DFT results

crystal; symmetry; case; functional; remark; result; lab value
CaCo2Si2N; I4/mmm; -; HSE06 hybrid DFT; doubtful: it includes the strain energy of another functional's geometry; formation energy per atom -0.55 eV atom⁻¹; -
Pb2SSe; I41/amd; (110) surface, 10.6 Å film; TASK; -; calculated direct band gap 0.995 eV; bulk PbS0.5Se0.5 (alloy, Fm-3m): band gap = 0.33 eV (300 K)